DFT results

DFT (PBEsol) gives zinc orthogermanate (#36) a volume of 10 Å³ per atom. In experiments on Zn2GeO4 (R-3), the volume is 13.41 Å³/atom (diffraction).

HSE06 hybrid DFT predicts that GaAl2BAs4 (Pmm2) has a theoretical smallest direct gap of 1.507 eV.

HSE06 hybrid DFT predicts that SrAgO2 (P4/mmm) has a theoretical band gap of 0.0 eV.

LAK predicts that TaCo2B4 (Immm) (remark: doubtful: it includes the strain energy of another functional's geometry) has a formation energy of -0.4 eV per atom.